[RPBE] (110)-oriented tetragonal Nb5Te4 surface (I4/m): E_ads(H) from RPBE = 0.31 eV, E_ads(N) from RPBE = 0.35 eV, RPBE adsorption energy difference E_ads(H) − E_ads(N) = -0.044 eV
[GW (G₀W₀@HSE06)] orthorhombic PdSe2, start: HSE06: calculated bandgap energy = 0.72 eV [measured: band gap 0.5 eV (layered pentagonal, optical transmission and reflection)]
[TASK] tetragonal LaCuOTe (P4/nmm): calculated smallest vertical gap minus fundamental gap at the TASK level = 0.00 eV
[r²SCAN+rVV10] HfMoO4 (Cmmm), (130) surface: surface energy σ = 1.54 J/m2